Computed values

| Compound | Space group | expt. | Method | Volume [Å³ per atom] |
|---|---|---|---|---|
| Tl2GaCrCl6 | P-1 | - | r2SCAN+U+rVV10 | 25.8 |
| rhombohedral Co₉La₂Ca | R-3m, #166 | - | r2SCAN | 15.5 |
| trigonal SnInTmCl₆ | P312, #149 | - | r2SCAN+rVV10 | 31.3 |
| cubic Al₄PuCe | F-43m, #216 | - | r2SCAN | 20.4 |
| rhombohedral potassium yttrium double sulfate | R-3, #148 | - | r2SCAN | 14.3 |
| monoclinic BHSe | C2/m, #12 | - | r2SCAN+rVV10 | 14.7 |
| ZnC | P-3m1 | - | r2SCAN+rVV10 | 12.7 |
| YSbSe3 | R-3 | - | r2SCAN+rVV10 | 28.8 |
| hexagonal In₃Pd₂Ti₃ | P-62m, #189 | - | r2SCAN | 18.1 |
| monoclinic Y₆Se₅S | C2/m, #12 | - | r2SCAN | 23.6 |
| cubic Al₁₂AuY₄ | Im-3m, #229 | - | r2SCAN | 19.1 |
| HfAs2O7 | C2/c | - | r2SCAN | 14.0 |
| Zr2Al4C5 | R-3m | Zr2Al4C5 (R3m): volume = 11.86 Å³/atom (diffraction) | r2SCAN | 12.0 |
| tetragonal Sn₂Ag₂Ca | I4/mmm, #139 | - | r2SCAN | 24.5 |
| Y5ZnBi2 | Pnma | - | r2SCAN+rVV10 | 28.2 |
| rhombohedral NiY₈Se₃S₄ | R-3m, #166 | - | r2SCAN | 22.5 |
| trigonal Cd₂RaSb₂ | P-3m1, #164 | - | r2SCAN+rVV10 | 33.4 |
| tetragonal MgCsP | P4/nmm, #129 | - | r2SCAN+rVV10 | 28.4 |
| tetragonal AuFeHf₂ | P4/mmm, #123 | - | r2SCAN | 17.7 |
| monoclinic C₁₁H₁₃Cl₂N₃O₈ | P2₁, #4 | - | r2SCAN+rVV10 | 10.0 |
| tetragonal Pd₉WMg₂ | P4/mmm, #123 | - | r2SCAN | 15.1 |
| monoclinic C₈H₈BrNOTe | C2/c, #15 | - | r2SCAN+rVV10 | 11.6 |
| orthorhombic SnNb₂Ti₃ | Cmmm, #65 | - | r2SCAN | 17.8 |
| CaCrF5 | P212121 | CaCrF5 (C2/c): volume = 14.11 Å³/atom (diffraction) | r2SCAN+U | 12.8 |
| KY2I7 | Cmmm | - | r2SCAN+rVV10 | 44.7 |
| orthorhombic Fe₅V₅Si₆ | Amm2, #38 | - | r2SCAN | 12.1 |
| monoclinic Pu₃Cs₂O₆ | C2/m, #12 | - | r2SCAN+U | 21.3 |
| Mg3In2Cl8 | C2/m | - | r2SCAN+rVV10 | 26.9 |
| monoclinic InPd₈Si₂ | C2/m, #12 | - | r2SCAN | 15.4 |
| trigonal RhRaLiF₆ | P312, #149 | - | r2SCAN | 15.9 |
| tetragonal Fe₄CeB₄ | P4₂/n, #86 | - | r2SCAN | 10.6 |
| orthorhombic CeCsTeCl₂ | Cmcm, #63 | - | r2SCAN+rVV10 | 38.1 |